OFR2 gives D03 Mg₃Tb a calculated band gap of 0.00 eV. LDA predicts that the Mo₅Ta₃(1 0 0) surface in I4mm, No. 107 (11.2 Å slab) has a calculated band gap of 0.00 eV. PBEsol predicts that the BiSe₂Ti(112̄0) surface in P6̄m2, No. 187 (7.0 Å slab) has a calculated band gap of 0.00 eV. HSEsol predicts that ordered SnS₀.₅Se₁.₅ in R3̄m, No. 166 has a calculated band gap of 1.11 eV. HSE06 gives AgErTe₂ in P4̄2₁m, No. 113 (remark: doubtful) a calculated band gap of 1.49 eV. GW (G0W0 from PBE) predicts that tetragonal O₃SnTi in P4mm, No. 99 has a calculated band gap of 2.40 eV. As measured, O3SnTi (R-3) has a band gap of 1.82 eV (powder, diffuse reflectance). r²SCAN predicts that ordered CsRu₂As₀.₅P₁.₅ in Amm2, No. 38 has a calculated band gap of 0.00 eV. HSE06 gives the (100) surface of Co2WSi2 in I4/mmm (3.5 Å film) a calculated band gap of 0.00 eV. HSE06 gives the ordered Mg₀.₄Zn₀.₆S(1 0 0) surface in I4̄m2, No. 119 (5.8 Å slab) a calculated band gap of 3.42 eV. rMS-RPBEl gives PRuTi in P6̄2m, No. 189 a calculated band gap of 0.00 eV. When it is measured, the band gap is 0 eV (C22 (Fe2P type), a metal, no gap). HSE03 gives the Cs₂I₄Mg(1 0 0) surface in I4/mmm, No. 139 (11.6 Å slab) a calculated band gap of 3.22 eV. HSE12s gives Cu₂PdPt in P4/mmm, No. 123 a calculated band gap of 0.00 eV. r2SCAN+SOC gives the BiCa₂S(112̄0) surface in R3̄m, No. 166 (8.0 Å slab) a calculated band gap of 0.00 eV. HSE06 predicts that the Mo₂TaTi(0 0 1) surface in Cmcm, No. 63 (9.0 Å slab) has a calculated band gap of 0.00 eV. LDA predicts that the Co₅Cu₂(112̄0) surface in R3̄m, No. 166 (4.9 Å slab) has a calculated band gap of 0.00 eV. LDA predicts that the InPd₂Sb(0 1 0) surface in P2₁/c, No. 14 (9.4 Å slab) has a calculated band gap of 0.00 eV. HSE06 gives a (100) film of CaPd2Sn (about 8 Å thick (on the ordered crystal's own axes), with Al for the outermost Sn) a calculated band gap of 0.00 eV. HSE06 predicts that Pb₅S₃Se₃Sn in Cm, No. 8 has a calculated band gap of 0.69 eV. mTASK gives ordered Cd₀.₂₅Mg₀.₁₂₅Zn₀.₆₂₅Te in Cm, No. 8 a calculated band gap of 2.46 eV. PBEsol+DMFT gives the (11-20) surface of V2SnO6 in P-31m (7.3 Å film) a calculated band gap of 0.00 eV. HSE06 gives BaBi2As in C2/m a calculated band gap of 0.00 eV. PBEsol+DMFT gives CoMgNNi₂ in P4/mmm, No. 123 a calculated band gap of 0.00 eV. HSE06+D3(BJ) gives a freestanding sheet of Se₆Sn₂Ta in C2/m, No. 12 (1 monolayer) a calculated band gap of 0.00 eV. HSE06 gives the Ag₃Al(112̄0) surface in P6̄m2, No. 187 (4.3 Å slab) a calculated band gap of 0.00 eV.